Calculated properties

Compound  Symmetry  System  Functional  Result  lab value
TiPdGe  No. 189  +1.2% biaxial strain in the (0001) plane  r2SCAN-L  atomic volume 16 Å3/atom  unstrained TiPdGe (P-62m): volume = 15.52 Å³/atom (293 K, diffraction)
Mg3Cu2In  No. 123  -1.5% biaxial strain in the (001) plane  HSE  mean density of states in a window of roughly ±0.2 eV centred on E_F 0.287 states/eV per atom  -
B6Sb5P  No. 157  +1.5% shear strain between [11-20] and [0001]  r²SCAN  mean nearest-neighbour (NN) spacing 2.132 Å; distance from phosphorus to the closest atom in its first coordination shell 1.984 Å; longest P bond length in the first coordination shell 2.001 Å  -
MoRhCu4  F-43m  -  SCAN  calculated VBM–CBM gap 0.0 eV  -